Simulation summary

Task: estimate the GGA-PBE result for Zn5Pd5Zr2 (Cm).
Answer: lattice constant a 9.106 Å, lattice constant b 5.223 Å, lattice constant c 8.716 Å, density 8.749 g/cm³, mean distance to the nearest neighbour 2.624 Å and β of the conventional cell 107.5 °

Q: What does GGA-PBEsol give for SnSiO4 (Cmmm)?
A: The bulk modulus is 243 GPa.

Task: estimate the GGA-PBE result for HfS2 (P42/nmc).
Answer: lowest optical phonon at the zone centre (negative if imaginary) -74.82 cm⁻¹

In experiments on MnO (Fm-3m), the volume is 10.97 Å³/atom (diffraction).
Task: estimate the GGA-PBE result for MnO (R-3m).
Answer: volume 10.9 Å³ per atom

Q: What does GGA-PBE give for pyrochlore Lu2Hf2O7 (Fd-3m)?
A: The mean electron effective mass is 0.52 electron masses.

Task: estimate the GGA-PBE result for Ga9Cr3C5 (Amm2).
Answer: formation energy 0.54 eV per atom

Task: estimate the PW91 result for NiMgO2 (R-3m) (+2.4% isotropic strain within the (0001) plane).
Answer: mean electron effective mass 1.87 electron masses

Task: estimate the GGA-PBEsol result for Si2GeO6 (C2) (+2.25% biaxial strain in the (001) plane) (remark: doubtful).
Answer: shortest distance from Ge to its first shell of neighbours 1.759 Å and longest distance from Ge to its first shell of neighbours 1.760 Å

Q: What does LDA give for TiCs2F6 (P-3m1)?
A: The hole mass (harmonic mean over directions) is 3.443 m_e.

When InN (wurtzite, P63mc) is measured, the bulk modulus is 144 GPa (X-ray diffraction).
Q: What does PET-OMat-S (machine-learned potential) give for cubic InN?
A: The bulk modulus is 120 GPa.

Task: estimate the SCAN result for MoTiTe4 (P21/m) (-1.5% isotropic strain within the (001) plane).
Answer: density of states within about 0.4 eV of the Fermi level 0.391 states/eV per atom

Task: estimate the GGA-PBEsol result for SiCO4 (C2) (at 7.5 GPa).
Answer: longest distance from O to its first shell of neighbours 1.611 Å and change in volume -18.17 %

Q: What does revPBE give for InScN2 (R-3m)?
A: The hole mass (harmonic mean over directions) is 0.424 m_e.

Q: What does GGA-PBE give for PtHf4Si3 (Pm) (+1.5% isotropic strain within the (001) plane)?
A: The lattice constant a is 5.394 Å, the lattice constant b is 3.868 Å, the lattice constant c is 6.978 Å, the density is 11.33 g/cm³, the mean distance to the nearest neighbour is 2.633 Å and the shortest distance from Hf to its first shell of neighbours is 2.745 Å.

Task: estimate the GGA-PBE result for a two-dimensional crystal of TiWS2Te2.
Answer: computed band gap 0.00 eV

Q: What does GGA-PBE give for InLiCs2Br6 (Fm-3m) (under 1.5 GPa pressure)?
A: The computed smallest direct gap is 1.421 eV.

Experimentally, Co0.75Mn0.25 (alloy, Fm-3m) has a saturation moment per atom of 0.5 μB (magnetisation).
Task: estimate the GGA-PBE result for Co3Mn (P4/mmm).
Answer: net magnetic moment 0.00 μB per atom

Task: estimate the AM05 result for La4SbAs3 (Pm-3m).
Answer: formation energy -1.43 eV per atom

Q: What does GGA-PBE give for PbMgN2 (R-3m)?
A: The volume is 12.7 Å³ per atom.

Q: What does SevenNet-0 (machine-learned potential) give for Al6P3AsSb2 (Pm) (remark: without LO-TO splitting)?
A: The highest zone-center phonon frequency is 418 cm⁻¹.

Q: What does LDA give for MoTaSe2Te2 (P3m1)?
A: The volume is 22.4 Å³ per atom.

Q: What does GGA-PBEsol give for NiCo2RuSi8 (Pmmm) (-0.75% isotropic strain within the (001) plane) (remark: doubtful)?
A: The energy relative to the unstrained cell is 1.224 meV/atom.

Task: estimate the rigid-ion Morse (force field) result for cubic TiBaO3 (uniaxial strain ε = -2% along [001]).
Answer: energy relative to the unstrained cell 2.255 meV/atom and uniaxial stress, positive in tension -2.868 GPa

Q: What does r²SCAN give for Cs3Cl2Br (Immm) (uniaxial strain ε = -1.2% along [100]) (remark: doubtful)?
A: The hole mass (harmonic mean over directions) is 1.647 m_e.

Experimentally, GaSb (F-43m) has a formation enthalpy of -43.9 kJ/mol, or -0.227 eV/atom (298 K).
Q: What does PET-MAD-S 1.6 (machine-learned potential) give for zinc-blende GaSb?
A: The formation energy is -0.24 eV per atom.

As measured, CrSi2 (P6422) has a highest zone-centre phonon of 456 cm⁻¹ (single crystal, 295 K, circularly polarised Raman).
Q: What does GGA-PBE give for C40 CrSi2 (remark: without LO-TO splitting)?
A: The highest zone-center phonon frequency is 466 cm⁻¹.

Task: estimate the PBE+D3(BJ) result for Mo2Ta2Se5Te3 (P3m1) (remark: doubtful).
Answer: density of states within about 0.4 eV of the Fermi level 0.422 states/eV per atom, spin polarisation near the Fermi level -4.76 % and largest spin moment on one atom 0.274 μB

Task: estimate the vdW-DF-cx result for Ga3AlN2AsP (Cm) (-0.75% biaxial strain in the (010) plane).
Answer: computed band gap 0.00 eV

Task: estimate the GW (G₀W₀@LDA) result for Zn2CdTe3 (P3m1).
Answer: computed band gap 1.66 eV

Task: estimate the r²SCAN result for HfZrN2 (P4/mmm) (-1% uniaxial strain along [100]).
Answer: density of states within about 0.2 eV of the Fermi level 0.302 states/eV per atom, mean Fermi velocity 10.33 10⁵ m/s, energy relative to the unstrained cell 1.359 meV/atom and uniaxial stress, positive in tension -3.635 GPa

Task: estimate the GGA-PBE result for Bi2NiAuTl2 (Pna21).
Answer: volume 26.4 Å³ per atom

Task: estimate the GGA-PBE result for AlCo3 (Immm).
Answer: volume 11.6 Å³ per atom